alpha-MoO3, non-spin-polarized
functional: r2SCAN meta-GGA
volume: 13.0 Å³ per atom
experimental value: MoO3 (Pnma): volume 12.69 Å³/atom (diffraction)

ZnGa2ZrN4 (Pmn21), no spin
functional: r2SCAN meta-GGA
volume: 12.5 Å³ per atom

MnScMoO4 (manganese scandium molybdenum oxide) (Imma, No. 74)
functional: r2SCAN+U
volume: 12.4 Å³ per atom

SrLa2ZnO5 (P4/ncc)
functional: r2SCAN meta-GGA
volume: 15.1 Å³ per atom

TiWSn2 intermetallic (C2/m, No. 12)
functional: r2SCAN meta-GGA
volume: 21.1 Å³ per atom

Ga3N2 (gallium nitride) (P-3m1, No. 164)
functional: r2SCAN meta-GGA
volume: 13.1 Å³ per atom

O2 Te1 (I-42d, No. 122)
functional: r2SCAN+D4
volume: 14.4 Å³ per atom
experimental value: O2 Te1 (P41212): volume 14.66 Å³/atom (diffraction)

Mn3Cu3GaGe (manganese copper gallium germanide) (Amm2, No. 38)
functional: r2SCAN meta-GGA
volume: 13.4 Å³ per atom